In experiments on unstrained GaN (P63mc), the volume is 11.52 Å³/atom (diffraction). When α-GaN (+0.75% biaxial strain in the (0001) plane) is calculated with GFN1-xTB (tight binding), the mean atomic volume is 13.1 Å3/atom.

When YScAl2N4 (P4mm) is calculated with r2SCAN, the mean atomic volume is 11.1 Å3/atom.

When GeMgN$_{2}$ (R$\bar{3}$m, #166) (+3% biaxial strain in the (0001) plane) is calculated with PET-MAD-S 1.6+D3(BJ) (machine-learned potential), the mean atomic volume is 9.7 Å3/atom.

When AlBAs2 (R3m) (at 5 GPa) is calculated with TPSS, the mean atomic volume is 17.6 Å3/atom.

In experiments on unstrained NaNCO (R3m), the volume is 13.93 Å³/atom (diffraction). When NaNCO (R3m) (+0.5% biaxial strain in the (0001) plane) is calculated with r2SCAN, the mean atomic volume is 13.9 Å3/atom.

Experiment gives BaS (Fm-3m) a volume of 32.58 Å³/atom (diffraction). We ran PBE on rock-salt BaS (Fm-3m) and found that its mean atomic volume is 33.4 Å3/atom.

When CSi (P63mc) is measured, the volume is 10.36 Å³/atom (6-layer polytype, diffraction). We ran r2SCAN on 6H-CSi (started as P63mc (form 1)) and found that its mean atomic volume is 10.4 Å3/atom.

In experiments on Ca3GeN (Pm-3m), the volume is 21.53 Å³/atom (diffraction). We ran PBE on antiperovskite Ca$_{3}$GeN and found that its mean atomic volume is 22.4 Å3/atom.

Measurements on unstrained C (Fd-3m) find a volume of 5.67 Å³/atom (diffraction). We ran LDA on diamond (C) (+1% biaxial strain in the (001) plane) and found that its mean atomic volume is 5.6 Å3/atom.

In the lab, S2W (R3m) shows a volume of 17.74 Å³/atom (diffraction). We ran vdW-DF2 on 3R-S$_{2}$W and found that its mean atomic volume is 20.1 Å3/atom.

When GeSiW (P4/nmm, #129) is calculated with PBE, the mean atomic volume is 14.7 Å3/atom.

Experiment gives unstrained Ni3S2Sn2 (R-3m) a volume of 16.25 Å³/atom (diffraction). When shandite-type Ni$_{3}$S$_{2}$Sn$_{2}$ (-1.2% uniaxial strain along [0001]) is calculated with LDA, the mean atomic volume is 15.3 Å3/atom.

In the lab, ZrH2 (I4/mmm) at ambient pressure shows a volume of 9.25 Å³/atom (diffraction). When epsilon-ZrH2 (I4/mmm) (at 16 GPa) is calculated with r2SCAN, the mean atomic volume is 8.3 Å3/atom.

When MAX-phase InNZr$_{2}$ is calculated with r2SCAN, the mean atomic volume is 17.5 Å3/atom.

Experimentally, AsF6K (R-3m) has a volume of 14.11 Å³/atom (diffraction). When AsF$_{6}$K (R$\bar{3}$m, #166) is calculated with PBEsol, the mean atomic volume is 14.4 Å3/atom.

Experiment gives unstrained Cu2O (Pn-3m) a volume of 12.96 Å³/atom (diffraction). We ran rigid-ion Morse (force field) on Cu2O (Pn-3m) (-0.5% biaxial strain in the (001) plane) and found that its mean atomic volume is 13.0 Å3/atom.